DFT results

MnTe2 (Cmcm) by BEEF-vdW -> density of states within about 0.4 eV of the Fermi level 0.310 states/eV per atom, largest spin moment on one atom 3.247 μB [measured: MnTe2 (Pa-3): ordered moment 4.28 μB (for Mn, at 4 K)]
Ta2Se (P4/nmm), Cl incorporated on the Se sublattice (Cl_Se), 1/8 substitution by PBEsol -> density of states within about 0.4 eV of the Fermi level 0.635 states/eV per atom
CdI2-type HfTe2, Mg incorporated on the Hf sublattice (Mg_Hf), doped with 25% magnesium by rVV10 -> density of states within about 0.4 eV of the Fermi level 0.497 states/eV per atom
Nb2Ru3In (P4/mmm) by r2SCAN -> density of states within about 0.4 eV of the Fermi level 0.871 states/eV per atom